First-principles data

We ran r²SCAN on ordered In₀.₅Al₀.₅P in P3m1 (at 1 GPa) and found that its volume is 23 Å³/atom.

When Ga3Al2AsSb4 in Imm2 (-1.5% uniaxial strain along [010]) is calculated with GGA-PBEsol, the volume is 27 Å³/atom.

When ScAgZnAl in F4̄3m is calculated with r²SCAN, the volume is 17 Å³/atom.

We ran vdW-DF-cx on PtCu in Pmmn and found that its volume is 14 Å³/atom.

When BaAg₂SiSe₄ in I222 is calculated with r²SCAN, the volume is 26 Å³/atom.

When CuF3 in C2/m (-1.6% biaxial strain in the (001) plane) is calculated with rVV10, the volume is 12 Å³/atom.

When Ti₅In in P6̄2m (+0.5% biaxial strain in the (0001) plane) is calculated with r²SCAN, the volume is 18 Å³/atom.

When Ag₂CuAl in Pmmm is calculated with MACE-MPA-0 (machine-learned potential), the volume is 16 Å³/atom.

When chalcopyrite CdSnAs₂ is calculated with r²SCAN, the volume is 28 Å³/atom.

When PtGeS in Pca2₁ is calculated with GGA-PBEsol, the volume is 17 Å³/atom.

When infinite-layer CaCuO₂ (-0.8% biaxial strain in the (110) plane) is calculated with r²SCAN, the volume is 11 Å³/atom.

We ran r²SCAN on Pd₂Tl₃ in P3̄m1 (-1.6% biaxial strain in the (10-10) plane) and found that its volume is 22 Å³/atom.

We ran r²SCAN on GdAgGa₂Al in I4̄m2 and found that its volume is 19 Å³/atom.

We ran HSE12s on W3MoRu2 in P4/mmm and found that its volume is 15 Å³/atom.

We ran EAM (force field) on TiCoNiAl in Pmmm and found that its volume is 14 Å³/atom.

We ran HSE06 on Y₄RuCo in I422 and found that its volume is 24 Å³/atom.

We ran SevenNet-0 (machine-learned potential) on VB₂ in R3̄m (+1.6% uniaxial strain along [0001]) and found that its volume is 9 Å³/atom. Experimentally, unstrained VB2 (P6/mmm) has a volume of 7.82 Å³/atom (diffraction).

When BaSnS₂ in P2₁/m is calculated with PET-OMAD-S (machine-learned potential), the volume is 28 Å³/atom. In the lab, BaSnS2 (P21/c) shows a volume of 28.57 Å³/atom (diffraction).

When V₃B₄ in Immm is calculated with r²SCAN+rVV10+SOC, the volume is 8 Å³/atom. When it is measured, the volume is 8.52 Å³/atom (diffraction).

When BaCo₂SbAs in I4mm is calculated with HSE06 (remark: doubtful: the cells may be in different spin or electronic states, so their differences needn't come from the stated change), the volume is 21 Å³/atom.

We ran GGA-PBEsol on Pd₂PtAl in P4/mmm and found that its volume is 14 Å³/atom.

When CoAlF₅ in Immm is calculated with HSE06, the volume is 12 Å³/atom.

When LaBi₂O₄Br in P4/mmm is calculated with PET-OMAD-S (machine-learned potential), the volume is 18 Å³/atom.

We ran SevenNet-0 (machine-learned potential) on Mg₆TiO₈ in Fm3̄m (-0.75% uniaxial strain along [001]) and found that its volume is 10 Å³/atom.